HSE run on Ag2TaNbO6 (R3) finished: calculated minimum vertical band gap = 3.285 eV
PET-OMAD-S (machine-learned potential) run on ZrTiC₂ (R3̄m, rhombohedral) finished: mean atomic volume = 11 Å³ per atom
r²SCAN run on MgZnSn₄O₁₀ (Amm2, orthorhombic) finished: conduction-band effective mass = 0.27 m₀
GGA-PBE run on HfVO₄ (Pmc2₁, orthorhombic) finished: magnetization M = 0.2 μ_B/atom
GGA-PBEsol run on Eu3La3Ga2O10 (Fmm2) finished: lattice constant a = 9.249 Å, b lattice parameter = 11.20 Å, cell length c = 9.774 Å, density = 7.689 g/cm^3, mean distance to the closest neighbouring atom = 2.084 Å
MACE-MPA-0 (machine-learned potential) run on RhPtCu₂Al₈ (C222, orthorhombic) finished: mean atomic volume = 15 Å³ per atom
GGA-PBEsol run on half-Heusler yttrium platinum bismuthide, under biaxial strain of -3% in the (111) plane finished: frequency of the lowest Γ-point optical mode (negative values denote imaginary frequencies) = 114.5 cm-1
LDA run on AlB₅N₄P₂ (Amm2, orthorhombic) finished: density of electronic states g(E) within roughly 0.4 eV on either side of the Fermi level = 0.134 states/eV per atom
GGA-PBE run on HgSnSeTe (Ima2, orthorhombic) finished: lattice constant a = 7.238 Å, b lattice parameter = 7.666 Å, cell length c = 8.580 Å, density = 7.337 g/cm^3, mean distance to the closest neighbouring atom = 2.864 Å, shortest Se–neighbor distance in the first coordination shell = 2.735 Å
LDA run on ReAu₂Cl₆ (R3̄, rhombohedral) (remark: not the ground state; doubtful) finished: frequency of the lowest Γ-point optical mode (negative values denote imaginary frequencies) = 32.63 cm-1
r²SCAN run on SnPtS₃Se (Ima2, orthorhombic) finished: mean atomic volume = 23 Å³ per atom
bond-order (force field) run on zinc telluride (ZnTe) (F4̄3m, cubic), under biaxial strain of +3% in the (001) plane (remark: without LO-TO splitting) finished: maximum zone-center phonon frequency (no LO-TO splitting) = 237 cm-1 [measured: unstrained ZnTe (F-43m): highest zone-centre phonon 176.8 cm⁻¹ (inelastic neutron scattering at room temperature)]
LDA run on cubic sodium tantalate (Pm3̄m, cubic), pressure: 4 GPa finished: mean atomic volume = 12 Å³ per atom [measured: NaTaO3 (Pm-3m) at ambient pressure: volume 12.15 Å³/atom (diffraction)]
MACE-MPA-0 (machine-learned potential) run on GeFe2O4 (Fd-3m), at 6 GPa finished: mean atomic volume = 11 Å³ per atom [measured: GeFe2O4 (Fd-3m) at ambient pressure: volume 10.63 Å³/atom (diffraction)]
SevenNet-0 (machine-learned potential) run on Nb4As3P (P1), P1 order with 38% unlike pairs finished: energy relative to the ordered Cm structure = -0.341 meV atom⁻¹
vdW-DF run on GaAl2P2Sb (Imm2) finished: bulk elastic modulus = 61 GPa
LDA+U run on manganese(II) chloride (MnCl₂) (C2/m, monoclinic), shear strain of +4.5% between the [010] and [100] directions finished: maximum local spin moment = 4.568 μB
r²SCAN run on HfZr₂TaSi₄ (Pmmm, orthorhombic) finished: density of electronic states g(E) within roughly 0.2 eV on either side of the Fermi level = 0.449 states/eV per atom
GGA-PBEsol run on tantalum carbide (TaC) (P6₃/mmc, hexagonal) finished: frequency of the lowest Γ-point optical mode (negative values denote imaginary frequencies) = 177.2 cm-1
PBE+D3(BJ) run on WSTe (Pm), -2% uniaxial strain along [010] finished: mean atomic volume = 21 Å³ per atom
LAK run on FeCoNi₂ (F4̄3m, cubic) finished: magnetization M = 1.6 μ_B/atom
r²SCAN run on VNbCN (Pmm2, orthorhombic) finished: mean atomic volume = 12 Å³ per atom
GGA-PBEsol run on hexagonal Laves phase TaCr₂, pressure: 20 GPa finished: calculated band-gap energy = 0.0 eV
LDA run on SnGe₂Si₃N₈ (Pm, monoclinic), under biaxial strain of +3.6% in the (001) plane finished: calculated minimum vertical band gap = 2.241 eV